DFT results

compound; symmetry; case; functional; remark; result; experiment
InGa₂As₃; No. 44; (010) surface plane, 6.2 Å slab; HSE03; -; calculated band-gap energy 0.53 eV; -
CoNiGeSi; No. 4; -; DFT-PBE; -; cell volume per atom 12.0 Å³/atom; -
MgZnO2; P3m1; N substituting for O (site 7 of 8), 4.17% N; DFT (LDA); -; "lattice constant a 3.229 Å; unit-cell parameter c 20.32 Å; average of the 4 shortest interatomic distances from the doping site 1.941 Å; ΔV/V (per-atom volumes) 0.061 %"; -
HfMoAs4; Cm; -; optB88-vdW; doubtful: it includes the strain energy of another functional's geometry; enthalpy of formation -0.40 eV per atom; -
GaAlNP; No. 8; (010) surface plane, 7.0 Å slab; WC; -; calculated band-gap energy 1.00 eV; -
ordered Ge₁.₅Si₁.₅N₄; No. 174; neutral Vac_Ge, relative to the pure elements, supercell of 28 atoms; WC; doubtful: it includes the strain energy of another functional's geometry; E_form 8.87 eV; -
rock-salt hafnium nitride; -; (001) surface plane, 11.2 Å slab; DFT-PBEsol; -; E_surf 1.75 J m-2; -
Nb₂SC MAX phase; No. 194; -; DFT-PBEsol; -; "lattice constant a 3.266 Å; unit-cell parameter c 11.56 Å; crystal density 7.152 g/cm³; average nearest-neighbor distance 2.289 Å; minimum distance between any two atoms 2.189 Å"; a = 3.297, c = 11.547 Å (300 K, powder XRD)
cobalt(II) selenide (CoSe); No. 194; -; DFT-PBEsol; -; enthalpy of formation -0.22 eV per atom; formation enthalpy = -14.6 kcal/mol (298 K)
polar orthorhombic zirconia; -; (100) surface plane, 13.3 Å slab; r2SCAN+rVV10; -; electron affinity χ 3.58 eV; ZrO2 (phase not stated): electron affinity = 2.4 eV
Li2MgZrO4; I-4m2; (100) surface, 4.2 Å film; rigid-ion Morse (force field); -; E_surf 1.32 J m-2; -
GaAl₂P₃; No. 156; (112̄0) surface plane, 7.7 Å slab; DFT (LDA); -; electron affinity χ 4.57 eV; -
ordered SnTe₀.₂₅S₀.₇₅Se; No. 156; freestanding sheet, 2 monolayers; revPBE+D3(BJ); -; me* 0.34 m0; -
MgCd₂C₃N₆; No. 12; -; HSE06@PBE; -; calculated Eg^dir 3.764 eV; -
lead(II) oxide (PbO); No. 129; freestanding sheet, 2 monolayers; HSE06@PBE; -; calculated band-gap energy 2.93 eV; bulk PbO (tetragonal alpha-PbO (litharge), P4/nmm): band gap = 1.8 eV (single crystal, reflectivity)
TaSbO₅; No. 38; W_Sb, 1 out of 4; DFT-PBEsol; doubtful; "total magnetization of the cell 0.000 Bohr magnetons; largest single-site spin moment (m_max) 0.000 Bohr magnetons"; -